First-principles data

We ran DFT-PBEsol on Sr2ZrTiO6 (Fm-3m) (+3% [111] uniaxial strain) and found that its E_strained − E_unstrained is 7.350 meV atom⁻¹ and its uniaxial tensile stress (negative in compression) is 6.034 GPa.
We ran DFT-PBEsol on Pd6InBBi (P-6) and found that its DOS near EF (about ±0.2 eV) is 0.334 states/eV per atom.
We ran DFT (LDA) on a sheet of Mg2Cd2I5Cl3 (+2% biaxial strain in its plane) and found that its electron affinity is 4.1 eV.
Experiment gives unstrained CoSi (B20 cubic, P213) a highest zone-centre phonon of 423.4 cm⁻¹ (single crystal, 40 K, inelastic neutron scattering). We ran DFT-PBEsol on B20 cobalt monosilicide ((111) biaxial strain, ε = +0.8%) (remark: without LO-TO splitting) and found that its maximum zone-center phonon frequency (no LO-TO splitting) is 438 cm^-1.
When LaLuAl2O6 (Pmma) (-3.6% biaxial strain in the (010) plane, other dimensions held) is calculated with DFT-PBE, the me* is 0.72 m_e.
We ran DFT-PBE on MnFeNi (Cm) (+1.5% [010] uniaxial strain) and found that its computed VBM–CBM gap is 0.0 eV.
We ran HSE06@PBE on K6ZnSe4 (P63mc) and found that its computed minimum vertical band gap is 2.545 eV.
When Cd3Zn3C2Te2 (Cmm2) is calculated with LAK, the DOS near EF (about ±0.2 eV) is 0.203 states/eV per atom.
We ran PET-MAD-S 1.6 (machine-learned potential) on TaNb2ZrN4 (R3m) and found that its Hill shear modulus is 99.15 GPa, its Hill-averaged Young's modulus is 261.2 GPa, its C11 is 357.9 GPa, its C12 is 160.3 GPa, its C13 is 190.7 GPa and its C33 is 346.0 GPa.
When SrSc2TiO6 (R32) is calculated with DFT-PBEsol, the me* is 1.07 m_e.
We ran WC on HfNbTi2O8 (Cmm2) (shear strain of +4.5% between the [100] and [001] directions) and found that its magnetic moment is 0.0 μB per atom.
We ran Stillinger-Weber (force field) on Cd4SSe2Te (P3m1) ((0001) biaxial strain, ε = -2%) and found that its volume per atom is 28 A^3/atom.
When SnGe2O6 (C222) (constrained to the SnSi2O6 lattice) is calculated with DFT (LDA), the computed minimum vertical band gap is 2.883 eV.
We ran SCAN on GaAl4P4As (R3m) (remark: doubtful: it includes the strain energy of another functional's geometry) and found that its ΔEf is -0.7 eV per atom.
We ran DFT-PBEsol on NaCdP (P63mc) and found that its lowest zone-center optical phonon frequency (negative if imaginary) is 26.55 cm^-1.
When PbSiP2 (R3m) is calculated with HSE06@PBE, the computed minimum vertical band gap is 1.500 eV.